Pd2OCl2 (I41/amd): calculated and measured properties

Lattice constant c. Calculations give 9.88 Å with r²SCAN. Measurements give 9.872 Å.

Lattice constant a. Calculations give 6.368 Å with r²SCAN. In the lab it is 6.313 Å (cell quoted from ICSD 61333).